Simulation summary

Task: estimate the GGA-PBEsol result for GaAlAsSb (space group I2$_1$2$_1$2$_1$).
Answer: lowest optical phonon frequency at Γ (imaginary shown as negative) 65.28 cm^-1

Q: What does GGA-PBEsol give for tin germanide (SnGe$_9$) (space group Imm2)?
A: The lattice parameter a is 4.071 Å, the lattice parameter b is 20.37 Å, the cell parameter along the c axis is 5.762 Å, the D$_{calc}$ is 5.369 g/cm³, the mean nearest-neighbour distance is 2.471 Å and the shortest Ge–X distance (X in the first shell) is 2.455 Å.

Q: What does MACE-MPA-0 (machine-learned potential) give for Pt3NiGeSi3 (space group Pm)?
A: The isotropic shear modulus μ (Hill approximation) is 61.95 GPa and the isotropic Young's modulus in the Voigt–Reuss–Hill (VRH) scheme is 165.2 GPa.

Q: What does r²SCAN give for Ti$_2$Si$_3$C$_5$ (space group R3m) (-2.4% biaxial strain in the (0001) plane) (remark: doubtful)?
A: The CBM effective mass is 0.75 m_e.

Task: estimate the PW91 result for lithium gold aluminum oxide (Li$_2$AuAl$_3$O$_6$) (space group C2/m).
Answer: CBM effective mass 0.71 m_e

Q: What does GGA-PBE give for BaNCSCl (space group P2$_1$/m) (+3% uniaxial strain along [010])?
A: The first-shell Ba bond distance (max.) is 3.688 Å and the ⟨ε$_⊥$⟩ is -1.205 %.

Q: What does GGA-PBEsol give for Ge$_3$Si$_3$N$_8$ (space group P$\bar{6}$) (+1% biaxial strain in the (0001) plane)?
A: The strain along the (0001) plane normal is -0.408 %.

Q: What does GGA-PBE give for yttrium indium nitride (YInN$_2$) (space group P4/nmm) (remark: without LO-TO splitting)?
A: The maximum zone-center phonon frequency (no LO-TO splitting) is 579 cm^-1.

Task: estimate the revTPSS result for the Y-Ga compound YGa$_2$ (space group P6/mmm).
Answer: DOS within ~0.2 eV of E$_F$ 0.409 states/eV per atom and mean magnitude of the group velocity on the Fermi surface 6.523 10⁵ m/s

Q: What does GGA-PBE give for the Ir-Co-Ni compound IrCo$_2$Ni (space group P3m1) (+0.5% uniaxial strain along [1-100])?
A: The net magnetization is 1.07 μB per atom.

Q: What does GGA-PBEsol give for In$_6$AsSb$_5$ (space group Pm)?
A: The D$_{calc}$ is 5.665 g/cm³, the mean nearest-neighbour distance is 2.760 Å, the lattice parameter a is 7.896 Å, the lattice parameter b is 4.564 Å, the cell parameter along the c axis is 11.16 Å and the conventional unit-cell parameter β is 90.06 deg.

Q: What does Stillinger-Weber (force field) give for wurtzite zinc monoselenide (-1.5% biaxial strain in the (0001) plane)?
A: The elastic strain energy is 3.638 meV atom⁻¹ and the mean in-plane stress σ$_∥$ (positive = tensile) is -1.712 GPa.

Q: What does AM05 give for Bi2TiAlO6 (space group Amm2, #38)?
A: The DOS within ~0.2 eV of E$_F$ is 0.306 states/eV per atom and the highest spin magnetic moment among all atomic sites is 0.000 μ_B.

Q: What does PET-MAD-S 1.6 (machine-learned potential) give for Pb$_2$CdSeTe$_2$ (space group I4mm) (remark: without LO-TO splitting)?
A: The maximum zone-center phonon frequency (no LO-TO splitting) is 126 cm^-1.

Q: What does r2SCAN+D3(BJ) give for CuTe$_2$I (space group P2$_1$/c) (+2.25% shear strain between [001] and [010]) (remark: doubtful)?
A: The CBM effective mass is 0.74 m_e.

Task: estimate the GGA-PBEsol result for rock-salt lithium chloride (space group Fm$\bar{3}$m) (+1% biaxial strain in the (110) plane).
Answer: volume 16.4 A^3/atom
In experiments on unstrained LiCl (Fm-3m), the volume is 17.00 Å³/atom (diffraction).

Task: estimate the r²SCAN result for Ti$_2$CSn MAX phase (space group P6$_3$/mmc).
Answer: volume 14.9 A^3/atom

Q: What does r²SCAN give for brannerite-type zinc metavanadate (-3.6% uniaxial strain along [010], other dimensions held)?
A: The harmonic average of the effective mass of holes over crystal directions is 1.218 m_e.

Task: estimate the GGA-PBEsol result for GeSi2O6 (space group C222) (+3.6% biaxial strain in the (100) plane).
Answer: lattice parameter a 4.962 Å, lattice parameter b 9.375 Å, cell parameter along the c axis 5.873 Å, D$_{calc}$ 2.733 g/cm³, mean nearest-neighbour distance 1.642 Å and shortest Ge–X distance (X in the first shell) 1.747 Å

Q: What does GGA-PBE give for a freestanding sheet of tungsten molybdenum sulfide (W$_2$MoS$_6$) (+4.8% uniaxial strain along a shortest lattice vector, other dimensions held)?
A: The electron affinity χ is 4.31 eV.

Task: estimate the GGA-PBE result for LaCuOTe (space group P4/nmm) (+4.5% shear strain between [110] and [001]).
Answer: CBM effective mass 0.50 m_e

Task: estimate the GGA-PBE result for Sr$_2$Au$_3$Sb$_3$O$_8$ (space group R32) (on the lattice of Ba2Au3Sb3O8).
Answer: DOS within ~0.4 eV of E$_F$ 0.382 states/eV per atom

Q: What does HSE give for a freestanding sheet of FeGaO$_2$Cl$_2$ (remark: doubtful)?
A: The ionization potential (IP) is 8.45 eV.

Q: What does GGA-PBEsol give for the Fe-Pt-Ni compound Fe$_2$PtNi (space group Pmmm) (+1.5% biaxial strain in the (010) plane)?
A: The first-shell Pt bond distance (max.) is 2.649 Å and the strain along the (010) plane normal is -1.636 %.